First-principles data

r2SCAN+rVV10 run on BaAg2TiS4 (space group I-42m) finished: formation energy = -1.3 eV/atom
DFT-PBEsol run on CsScCl3 (space group P63/mmc) finished: formation energy = -2.1 eV/atom
r2SCAN+rVV10 run on Rb2Bi2S3F2 (space group C2/m) finished: formation energy = -1.6 eV/atom
DFT-r2SCAN run on BaAg2CuTe3 (space group C2/m) finished: formation energy = -0.6 eV/atom
rev-vdW-DF2 run on 2H-MoSeS (space group P63mc) finished: formation energy = -0.8 eV/atom
DFT-r2SCAN run on Li2Sr2MgTl5 (space group P4/mbm) finished: formation energy = -0.3 eV/atom
DFT-r2SCAN run on scheelite-type CaSeO4 finished: formation energy = -1.8 eV/atom [experiment: CaSeO4 (phase not stated): formation enthalpy -265.25 kcal/mol, or -1.9171 eV/atom (298 K)]
DFT-PBE run on Ta3VRu2 (space group Cmmm) finished: formation energy = -0.3 eV/atom
DFT-r2SCAN run on TiTa4C3 (space group R-3m) finished: formation energy = -0.8 eV/atom
r2SCAN+D4 run on cubic TiS2 (space group Fd-3m) finished: formation energy = -1.5 eV/atom [experiment: TiS2 (P-3m1): formation enthalpy -407 kJ/mol, or -1.406 eV/atom (powder, thermochemical tables of Kubaschewski et al.)]
DFT-r2SCAN run on TlInSe2 (space group P63/mmc) finished: formation energy = -0.6 eV/atom
DFT-r2SCAN run on CaGeAs (space group Cmcm) finished: formation energy = -0.7 eV/atom
DFT-r2SCAN run on CsSnBr2F (space group Cmcm) finished: formation energy = -1.7 eV/atom
DFT-r2SCAN run on NaLaCu2As2 (space group Pnnm) finished: formation energy = -0.8 eV/atom
DFT-r2SCAN run on KBeB3O6 (space group R3) finished: formation energy = -2.6 eV/atom
DFT-r2SCAN run on CaMgMo3O8 (space group P63mc) finished: formation energy = -2.5 eV/atom
r2SCAN+rVV10 run on LiCl3 (space group C2/m) finished: formation energy = -1.1 eV/atom
DFT-r2SCAN run on LuBO3 (space group P6322) finished: formation energy = -3.3 eV/atom
r2SCAN+rVV10 run on LiZr2Pt3As3 (space group Imm2) finished: formation energy = -1.0 eV/atom
DFT-r2SCAN run on HoPd2Ge2 (space group P4/nmm) finished: formation energy = -0.8 eV/atom
DFT-r2SCAN run on ordered BaGa1.5Al0.5 (space group Cm) finished: formation energy = -0.5 eV/atom
DFT-HSE06 run on Li2ZrAs2 (space group P-3m1) finished: formation energy = -1.0 eV/atom
DFT-r2SCAN run on Y2Rh3GeH2 (space group R-3m) finished: formation energy = -0.7 eV/atom
DFT-HSE06 run on Cs3Tl(TeO3)2 (space group P-3) finished: formation energy = -1.3 eV/atom